With GGA-PBEsol, we obtain for ScSbTe₃ (space group #62) a V/N of 31 Å^3/atom.
Calculations on Sn on the Ta site (Sn_Ta) in TaCo₂Al (space group #225) (1/8 substitution) with MS-PBEl yield an average DOS within approximately ±0.4 eV of the Fermi level of 0.233 states/eV per atom, a spin polarization around the Fermi energy of 95.74 %, a total magnetic moment per cell of 15 μB and a largest atomic spin magnetic moment of 1.156 μB.
Calculations on Ga substituting for In in InSeS (space group P21/c) (1 in 8) with r²SCAN+D3(BJ) yield a substitution energy of 0.2 eV.
With HSE06, we obtain for Mg₅CdHg₂Se₈ (space group #8) a reciprocal of the direction-averaged inverse hole effective mass of 0.340 m_e and a Cd₃HgSe₄–Mg₃HgSe₄ mixing energy (R3m endmembers as reference) of 0.291 meV atom⁻¹.
Calculations on ZrV2Ga4 (space group I4/mmm) with r²SCAN yield a length of lattice vector a of 6.434 Å and a unit cell dimension c of 5.158 Å. Experimentally, it has a = 6.462, c = 5.207 Å.
With GGA-PBEsol, we obtain for vanadium on the Nb site in Ti₃NbN₄ (space group #221) (1/4 substitution) an average DOS within approximately ±0.4 eV of the Fermi level of 0.460 states/eV per atom.
Calculations on a 2D sheet of In₂HfSe₃ (space group #11) (1-layer) with N12 yield a computed VBM–CBM gap of 0.5 eV.
Calculations on Zr₂SbO₂ (space group #69) with r²SCAN yield an average DOS within approximately ±0.4 eV of the Fermi level of 0.277 states/eV per atom.
With HSE06, we obtain for Zn on the Mg site (Zn_Mg) (4-fold site) in Mg₂Ge (space group #157) (1/18 substitution) an average DOS within approximately ±0.4 eV of the Fermi level of 0.171 states/eV per atom.
Calculations on a neutral vacancy on the Ni sublattice (V_Ni) (next to 1 Co, 7 Cu and 4 Ni) in CoNi₂Cu₅ (space group #6) (32-atom simulation cell) with r²SCAN yield an average DOS within approximately ±0.4 eV of the Fermi level of 0.619 states/eV per atom, a spin polarization around the Fermi energy of -47.25 %, a total magnetic moment per cell of 11.07 μB and a largest atomic spin magnetic moment of 2.053 μB.
Calculations on ScInGaCrO₆ (space group #146) with WC yield a largest atomic spin magnetic moment of 2.575 μB.
With HSE06, we obtain for TiIn₃ (space group #139) a computed VBM–CBM gap of 0.0 eV.
With r²SCAN+D3(BJ), we obtain for a sheet of SiP (space group R-3m) (3 layers) a valence band maximum below the vacuum level of 5.3 eV.
With r²SCAN, we obtain for CrRh₃ (space group #194) a length of lattice vector a of 5.412 Å, a unit cell dimension c of 4.297 Å, a volumetric mass density of 10.99 g/cm3, an average distance from each atom to its closest neighbor of 2.652 Å and a shortest nearest-neighbor distance of 2.652 Å.
With r²SCAN, we obtain for HfTiMoCo (space group #216) an average DOS within approximately ±0.4 eV of the Fermi level of 0.878 states/eV per atom.
Calculations on Co4Zn4Sn2SiGe (space group Imm2) with r²SCAN yield a V/N of 15 Å^3/atom.
Calculations on Cs₂KMoBr₃Cl₃ (space group #42) with GGA-PBEsol (remark: doubtful: the cell and its end members may not have kept one structure) yield a Cs₂KMoBr₆–Cs₂KMoCl₆ mixing energy (Fm3̄m endmembers as reference) of 2.453 meV atom⁻¹.
With sX-LDA, we obtain for the (100) surface of CsBeF3 (space group P212121) (9.6 Å film) a valence band maximum below the vacuum level of 9.1 eV.
Calculations on a (100)-oriented surface of FrCuO₂ (space group #63) (13.7 Å thick layer) with TM yield a CBM depth below vacuum of 2.6 eV.
Calculations on Se on the Cl site (Se_Cl) in Rb₂AgCrCl₆ (space group #148) (1/18 substitution) with r²SCAN (remark: doubtful) yield a length of lattice vector a of 7.133 Å, a unit cell dimension c of 17.58 Å, an average of the 2 shortest interatomic distances from the doping site of 2.491 Å and a volumetric strain based on volume per atom of 1.150 %.
Calculations on Cr₁₂IrRh₃ (space group #202) with PBEsol+DMFT yield a largest screened d-shell local moment in the paramagnetic phase of 0.514 μB, a largest instantaneous d-shell magnetic moment of 2.092 μB and a QP mass enhancement of 1.493.
Calculations on neutral Nb on the Ga site (Nb_Ga) in TiNbGaC (space group #164) (32-atom host supercell, chemical potentials taken from the elemental phases) with GGA-PBEsol yield an E_f of 1.9 eV.
With PET-OMat-S (machine-learned potential), we obtain for a neutral Se interstitial (Seᵢ) in Cd₅Zn₃Se₂Te₆ (space group #160) (48-atom host supercell, chemical potentials taken from the elemental phases) an E_f of 0.7 eV.
Calculations on a (001)-oriented surface of GaAl₂PAs₂ (space group #71) (22.7 Å thick layer) with LDA yield a work function Φ of 4.9 eV.